rhombohedral Ag1 Al1 Cu2 in R-3m, at p = 8 GPa / GGA-PBE / a: 4.215 Å / c lattice constant: 20.72 Å / crystal density: 8.184 g/cc / ⟨d_NN⟩: 2.509 Å / shortest Al–neighbor distance in the first coordination shell: 2.551 Å / longest Al–neighbour distance in the first coordination sphere: 2.879 Å
orthorhombic tantalum pentoxide in Pmm2, uniaxially strained by -2.4% along [010] / GGA-PBEsol / a: 3.827 Å / cell parameter along the b axis: 7.131 Å / c lattice constant: 6.248 Å / crystal density: 8.607 g/cc / ⟨d_NN⟩: 1.929 Å / shortest O–neighbor distance in the first coordination shell: 1.923 Å; vs measured: unstrained Ta2O5 (α (tetragonal)): density = 8.37 g/cm³ (296 K)
nevskite (bismuth monoselenide) in P-3m1, -3% (0001) biaxial strain / PBE+D3(BJ) / a: 4.095 Å / c lattice constant: 23.49 Å / crystal density: 8.411 g/cc / ⟨d_NN⟩: 2.913 Å / shortest Se–neighbor distance in the first coordination shell: 2.847 Å / longest Se–neighbour distance in the first coordination sphere: 3.067 Å; vs measured: unstrained BiSe (P-3m1): a = 5.99 Å (298 K); unstrained BiSe (hexagonal, P-3m1): density = 8.4 g/cm³
HfTi3CN in Amm2 / GGA-PBEsol / a: 3.118 Å / cell parameter along the b axis: 6.981 Å / c lattice constant: 7.285 Å / crystal density: 7.290 g/cc / ⟨d_NN⟩: 2.107 Å / shortest C–neighbor distance in the first coordination shell: 2.095 Å
ScGaN2 in P-3m1 / GGA-PBEsol / a: 3.089 Å / c lattice constant: 14.99 Å / crystal density: 5.741 g/cc / ⟨d_NN⟩: 2.169 Å
TiMoCN in P3m1, -1% uniaxial strain along [0001] / GGA-PBE / a: 2.961 Å / c lattice constant: 5.431 Å / crystal density: 6.840 g/cc / ⟨d_NN⟩: 2.151 Å / shortest Mo–neighbor distance in the first coordination shell: 2.167 Å / longest Mo–neighbour distance in the first coordination sphere: 2.237 Å
monoclinic Ag1 Al1 in Pm / r²SCAN / a: 5.597 Å / cell parameter along the b axis: 2.936 Å / c lattice constant: 8.002 Å / crystal density: 6.816 g/cc / ⟨d_NN⟩: 2.755 Å / β (conventional cell): 91.55 degrees
trigonal La5 O9 Y1 in P3m1 / GGA-PBEsol / a: 3.865 Å / c lattice constant: 17.97 Å / crystal density: 6.624 g/cc / ⟨d_NN⟩: 2.376 Å
monoclinic Ge2 O6 Ti1 in C2, uniaxially strained by -3% along [001] / GGA-PBEsol / a: 9.620 Å / cell parameter along the b axis: 5.001 Å / c lattice constant: 5.606 Å / crystal density: 3.561 g/cc / ⟨d_NN⟩: 1.753 Å / shortest Ge–neighbor distance in the first coordination shell: 1.739 Å
trigonal Pb1 Sn1 Te3 Zn1 in P3m1 / rev-vdW-DF2 / a: 4.373 Å / c lattice constant: 10.96 Å / crystal density: 7.084 g/cc / ⟨d_NN⟩: 3.008 Å
orthorhombic Li2 Na1 S3 in Amm2 / GGA-PBEsol / a: 5.026 Å / cell parameter along the b axis: 12.35 Å / c lattice constant: 7.125 Å / crystal density: 1.998 g/cc / ⟨d_NN⟩: 2.394 Å
orthorhombic P2 Ti1 V1 in Imm2 / GGA-PBE / a: 3.198 Å / cell parameter along the b axis: 3.262 Å / c lattice constant: 11.11 Å / crystal density: 4.609 g/cc / ⟨d_NN⟩: 2.431 Å / shortest P–neighbor distance in the first coordination shell: 2.389 Å
YSc2In2N5 in Cm, -1% biaxial strain in the (001) plane / GGA-PBEsol / a: 10.71 Å / cell parameter along the b axis: 3.246 Å / c lattice constant: 7.989 Å / crystal density: 6.494 g/cc / ⟨d_NN⟩: 2.260 Å / shortest Y–neighbor distance in the first coordination shell: 2.316 Å
trigonal Cd1 Ge2 I6 in P-3m1, +3% (0001) biaxial strain / rev-vdW-DF2 / a: 4.372 Å / c lattice constant: 20.26 Å / crystal density: 5.047 g/cc / ⟨d_NN⟩: 3.044 Å / shortest Ge–neighbor distance in the first coordination shell: 3.046 Å / longest Ge–neighbour distance in the first coordination sphere: 3.048 Å
cubic cesium thallium trichloride in Fm-3m / GGA-PBE / a: 11.31 Å / crystal density: 4.069 g/cc / ⟨d_NN⟩: 2.949 Å
monoclinic ordered CoGe0.5Si0.5 in P21, +1% (001) biaxial strain / GGA-PBEsol / a: 4.530 Å / cell parameter along the b axis: 4.531 Å / c lattice constant: 4.457 Å / crystal density: 7.936 g/cc / ⟨d_NN⟩: 2.330 Å / shortest Si–neighbor distance in the first coordination shell: 2.305 Å
monoclinic Mn5 O8 in C2/m, +1% (001) biaxial strain / GGA-PBEsol (remark: doubtful: this method may have relaxed the cell to another structure than the given one) / a: 9.661 Å / cell parameter along the b axis: 5.715 Å / c lattice constant: 4.830 Å / crystal density: 5.091 g/cc / ⟨d_NN⟩: 1.888 Å / shortest Mn–neighbor distance in the first coordination shell: 1.866 Å; vs measured: Mn5 O8 (C2/m): a = 10.372, b = 5.733, c = 4.86 Å (298 K, neutron powder diffraction, on the paper's own axes); unstrained Mn5 O8 (monoclinic, C2/m): density = 4.85 g/cm³ (293 K)
orthorhombic ordered In0.5Al0.5P0.5Sb0.5 in Pmm2, +1.5% (010) biaxial strain / r²SCAN / a: 4.275 Å / cell parameter along the b axis: 4.247 Å / c lattice constant: 6.131 Å / crystal density: 4.394 g/cc / ⟨d_NN⟩: 2.550 Å / shortest In–neighbor distance in the first coordination shell: 2.603 Å
rhombohedral Al2 Ga1 O6 Sc1 in R3 / r²SCAN / a: 4.975 Å / c lattice constant: 13.24 Å / crystal density: 4.643 g/cc / ⟨d_NN⟩: 1.896 Å
orthorhombic F2 Hf1 I2 in Cmmm, uniaxially strained by +0.8% along [100] / PBE+D3(BJ) / a: 4.175 Å / cell parameter along the b axis: 18.02 Å / c lattice constant: 4.137 Å / crystal density: 5.019 g/cc / ⟨d_NN⟩: 2.337 Å / shortest F–neighbor distance in the first coordination shell: 2.068 Å
monoclinic ordered Sc0.125Ga0.5Al0.375N in Pm, uniaxially strained by -1% along [100] / r²SCAN / a: 5.471 Å / cell parameter along the b axis: 3.202 Å / c lattice constant: 10.37 Å / crystal density: 4.724 g/cc / ⟨d_NN⟩: 1.919 Å / shortest Sc–neighbor distance in the first coordination shell: 2.013 Å
rhombohedral ordered ZnS0.6Se0.4 in R3m / r²SCAN / a: 3.886 Å / c lattice constant: 47.71 Å / crystal density: 4.639 g/cc / ⟨d_NN⟩: 2.362 Å
Na2CoPb2 in I41/amd / GGA-PBE / a: 4.697 Å / c lattice constant: 22.96 Å
ZrTiS2Se2 in P-3m1 / PBE+D3(BJ) / a: 3.558 Å / c lattice constant: 11.57 Å / crystal density: 4.728 g/cc / ⟨d_NN⟩: 2.550 Å
KLaTi2O6 in Pmm2, +2.4% uniaxial strain along [001] / GGA-PBE / a: 3.912 Å / cell parameter along the b axis: 7.817 Å / c lattice constant: 4.097 Å / crystal density: 4.900 g/cc / ⟨d_NN⟩: 2.053 Å / shortest Ti–neighbor distance in the first coordination shell: 1.834 Å
monoclinic Cr1 O2 Pd1 in C2/m, uniaxially strained by +3% along [010] / DFT-LDA / a: 4.694 Å / cell parameter along the b axis: 2.975 Å / c lattice constant: 6.181 Å / crystal density: 7.532 g/cc / ⟨d_NN⟩: 1.939 Å / shortest Cr–neighbor distance in the first coordination shell: 1.926 Å
3C-silicon carbide / DFT-LDA / a: 4.328 Å / crystal density: 3.285 g/cc / ⟨d_NN⟩: 1.874 Å / shortest Si–neighbor distance in the first coordination shell: 1.874 Å / longest Si–neighbour distance in the first coordination sphere: 1.874 Å; vs measured: a = 4.36 Å (β, cubic, 300 K), density = 3.2 g/cm³ (3C, 300 K)
orthorhombic barium titanate in Amm2, uniaxially strained by +1.5% along [001] / GGA-PBEsol / a: 3.939 Å / cell parameter along the b axis: 5.694 Å / c lattice constant: 5.792 Å / crystal density: 5.961 g/cc / ⟨d_NN⟩: 2.066 Å / shortest O–neighbor distance in the first coordination shell: 1.856 Å; vs measured: BaTiO3 (Amm2): a = 3.983, b = 5.675, c = 5.695 Å (diffraction, on the paper's own axes); unstrained BaTiO3 (perovskite, P4mm): density = 6.02 g/cm³
trigonal C3 Ta2 Ti1 in P-3m1 / GGA-PBE / a: 3.141 Å / c lattice constant: 7.663 Å / crystal density: 11.31 g/cc / ⟨d_NN⟩: 2.212 Å / shortest Ti–neighbor distance in the first coordination shell: 2.202 Å / longest Ti–neighbour distance in the first coordination sphere: 2.202 Å
orthorhombic C3 Ta2 V1 in Immm, +0.75% (100) biaxial strain / DFT-LDA / a: 3.044 Å / cell parameter along the b axis: 4.364 Å / c lattice constant: 9.218 Å / crystal density: 12.17 g/cc / ⟨d_NN⟩: 2.142 Å / shortest Ta–neighbor distance in the first coordination shell: 2.153 Å
trigonal Al2 As3 Ga1 in P3m1, +1% (11-20) biaxial strain / r²SCAN / a: 4.038 Å / c lattice constant: 19.84 Å / crystal density: 4.163 g/cc / ⟨d_NN⟩: 2.463 Å / shortest Ga–neighbor distance in the first coordination shell: 2.465 Å / longest Ga–neighbour distance in the first coordination sphere: 2.478 Å
orthorhombic indium(I) iodide in Cmcm, uniaxially strained by +1.6% along [010] / r²SCAN / a: 4.862 Å / cell parameter along the b axis: 13.09 Å / c lattice constant: 4.812 Å / crystal density: 5.242 g/cc / ⟨d_NN⟩: 3.244 Å / shortest I–neighbor distance in the first coordination shell: 3.244 Å; vs measured: InI (Cmcm): a = 4.763, b = 12.781, c = 4.909 Å (diffraction, on the paper's own axes); unstrained InI (Cmcm): density = 5.32 g/cm³